Task: estimate the RPBE result for neutral V_Ta in TaTiCN (No. 160) (28-atom host supercell, chemical potentials taken from the elemental phases) (remark: doubtful: it includes the strain energy of another functional's geometry).
Answer: formation energy E_f 2.27 eV

Task: estimate the DFT-LDA result for CuAg(110) surface (No. 129) (7.9 Å thin film) (remark: doubtful: the k-mesh, or the interpolation on it, may be too coarse).
Answer: DOS near EF (about ±0.2 eV) 0.351 states/eV per atom

Q: What does HSE give for monoclinic NiNaO2(100) surface (10.1 Å thin film)?
A: The highest spin moment of any atom is 0.922 Bohr magnetons.

Task: estimate the GGA-PBEsol result for Ti3N2(0001) surface (No. 167) (4.8 Å thin film).
Answer: DOS near EF (about ±0.2 eV) 1.098 states/eV per atom

Q: What does ADP (force field) give for the (111) surface of Nb (Im-3m) (6.7 Å film)?
A: The surface energy σ is 2.04 J/m².
Experimentally, Nb (Im-3m) has a mean surface energy of 2.1 J/m² (high temperature, printed temperature unit doubtful).

Q: What does DFT-LDA give for a neutral B vacancy (site 1 of 3) in AlB3N2P2 (Cm) (32-atom cell)?
A: The theoretical widest band gap in the vicinity of the Fermi level is 0.890 eV and the theoretical gap between the highest occupied and lowest unoccupied levels is 0.035 eV.

Q: What does GGA-PBEsol give for neutral V_Pd (4-fold site) in Pd2Si (No. 62) (24-atom supercell)?
A: The DOS near EF (about ±0.4 eV) is 0.206 states/eV per atom.

Task: estimate the MS2 result for a 2D sheet of PbGeCTe (No. 156) (3-layer).
Answer: DOS near EF (about ±0.2 eV) 0.237 states/eV per atom

Task: estimate the r²SCAN result for zinc-blende BSb(110) surface (9.2 Å thin film).
Answer: mean distance to the closest neighbouring atom 2.242 Å, slab thickness between the outermost nuclei 7.849 Å and minimum nearest-neighbour distance 2.209 Å

Q: What does r²SCAN give for Pb2SSe (P4/nmm)?
A: The V/N is 28.1 Å^3/atom.

Q: What does GGA-PBE give for a (100)-oriented film of CuAu2Pt3 (about 9 Å thick, orientation given in the ordered crystal's axes, with silver in place of the outermost gold)?
A: The WF is 4.79 eV.

Q: What does GGA-PBE give for Al2Ga3As5(11-20) surface (No. 160) (6.1 Å thin film)?
A: The mean distance to the closest neighbouring atom is 2.477 Å, the slab thickness between the outermost nuclei is 4.565 Å and the minimum nearest-neighbour distance is 2.456 Å.

Q: What does PBE+SOC give for SnPbSSe (No. 160) (remark: doubtful: the gap is so narrow that the bands may be crossed or inverted)?
A: The theoretical minimum vertical band gap is 0.033 eV.

Q: What does PBEsol+D3(BJ) give for seifertite (SiO2) (No. 60) (remark: doubtful: it includes the strain energy of another functional's geometry)?
A: The heat of formation is -2.85 eV/atom.
When SiO2 (alpha, P3121) is measured, the formation enthalpy is -910.94 kJ/mol, or -3.1471 eV/atom (298 K).

Q: What does r²SCAN give for AlGa4Sb5 (No. 8)?
A: The unit-cell edge length a is 14.40 Å, the lattice parameter b is 4.351 Å and the cell length c is 10.63 Å.

Task: estimate the GGA-PBE result for AlGaP2(11-20) surface (No. 160) (5.8 Å thin film) (remark: doubtful: it includes the strain energy of another functional's geometry).
Answer: surface energy σ 0.91 J/m²

Task: estimate the GGA-PBEsol result for CoTiSi(010) surface (No. 62) (7.3 Å thin film).
Answer: surface energy σ 2.88 J/m²

Task: estimate the PBE+D3(BJ) result for neutral V_O (next to 2 Li) in BiLiO2 (No. 25) (+4.5% biaxial strain in the (100) plane of the ordered structure, 32-atom supercell).
Answer: maximum change in position of a host atom 0.307 Å

Q: What does r2SCAN+D3(BJ) give for Nb_W (site 3 of 3) in W3TaS8 (No. 25) (1/6 substitution)?
A: The energy of substitution is -0.90 eV.

Task: estimate the HSE06@PBE result for the (010) surface of Ta2O5 (Cmmm) (19.7 Å film).
Answer: theoretical minimum vertical band gap 3.761 eV
Experiment gives bulk Ta2O5 (Amm2) a band gap of 4.0 eV (powder, diffuse reflectance).

Q: What does PET-OMat-S (machine-learned potential) give for NiFe4 (No. 12)?
A: The incompressibility is 156 GPa.
Experimentally, Fe0.8Ni0.2 (alloy, ε (hcp), P63/mmc) has a bulk modulus of 171.8 GPa (high-pressure phase, extrapolated to zero pressure, diamond-anvil XRD).

Task: estimate the GGA-PBEsol result for Al4In4ScY3N12 (No. 156).
Answer: mh* (harmonic average over directions) 0.709 mₑ, arithmetic mean of the Voigt and Reuss shear moduli 97.13 GPa, isotropic Young's modulus in the Voigt–Reuss–Hill (VRH) scheme 249.7 GPa, stiffness matrix element C11 337.9 GPa, stiffness matrix element C12 142.6 GPa and stiffness matrix element C13 98.68 GPa

Q: What does GGA-PBEsol give for the (11-20) surface of Al4P3Sb (R3m) (9.9 Å film)?
A: The E_vac − E_CBM is 4.71 eV.

Task: estimate the GGA-PBEsol result for Al12CuRu (No. 38).
Answer: DOS near EF (about ±0.4 eV) 0.413 states/eV per atom